monoclinic HfSn2O6 (space group Cm) was studied in DFT-PBEsol (remark: without LO-TO splitting), where its highest Γ-point phonon frequency equals 739 cm-1. tetragonal KBSiS4 (space group I-4) was studied in SevenNet-l3i5 (machine-learned potential), where its atomic volume equals 23 Å^3/atom. trigonal Ni2Cd3 (space group P-3m1) was studied in hybrid DFT (HSE06), where its heat of formation equals 0.1 eV/atom. L10 VPt (ε_biax = +2% in the (001) plane, all other strains zero) was studied in HSE12s+SOC, where its calculated bandgap energy equals 0.0 eV. Within PET-MAD-S 1.6 (machine-learned potential), tetragonal Ag2CuAuSb2 (space group P-4m2) is found to have an atomic volume of 20 Å^3/atom. Within DFT (r2SCAN), triclinic BeZnGe2P2As2 (space group P1) is found to have a harmonic average of the effective mass of holes over crystal directions of 0.208 m_0, an ω_max(Γ) of the simulation cell of 553.3 cm-1 and a mixing enthalpy with respect to Cc BeGePAs and Cc ZnGePAs of 9.319 meV per atom. Within DFT (LDA), AlHF2 (space group C2/c) is found to have a mixing enthalpy with respect to R-3c AlH3 and R-3c AlF3 of 38.49 meV per atom. tetragonal BeGeSb2 (space group I-42d) was studied in DFT (r2SCAN), where its atomic volume equals 25 Å^3/atom. Within GW (G0W0@HSE06), MgZn3S4 (space group P-4m2) is found to have a calculated bandgap energy of 4.2 eV. In the lab, Zn0.75Mg0.25S (alloy, P63mc) shows a band gap of 3.95 eV (film, 300 K, optical transmission). Within QSGW, orthorhombic K2Li4PSb (space group Pmm2) is found to have a calculated bandgap energy of 2.1 eV. Within AK13, TiPd2O6 (space group P-31m) (on the lattice of ZrPd2O6) is found to have a calculated lowest direct bandgap of 0.977 eV. tetragonal Au2Ag2Al (space group I4/mmm) was studied in MS-PBEl, where its D(E) averaged from about 0.2 eV below to about 0.2 eV above EF equals 0.257 states/eV per atom. hexagonal Rh3Al5 (space group P-6m2) was studied in hybrid DFT (HSE06), where its calculated bandgap energy equals 0.0 eV. Within PET-OMAD-S (machine-learned potential), Al4BAs5 (space group R3m) is found to have a G_VRH of 39.80 GPa, an E_Hill of 101.5 GPa, a C11 of 128.9 GPa, a C12 of 48.78 GPa, a C13 of 40.98 GPa and a C33 of 159.3 GPa. Within DFT-PBEsol, Sr2Ir (space group Fm-3m) is found to have a C44 of 9.68 GPa, a Voigt-Reuss-Hill Poisson ratio ν_VRH of 0.319, a polycrystalline longitudinal sound velocity of 3.122 km/s, a speed of sound (shear waves, polycrystal) of 1.608 km/s and a θD^el of 172.2 K. Within hybrid DFT (HSE06), orthorhombic WMoPt2 (space group Pmmm) is found to have an atomic volume of 15 Å^3/atom.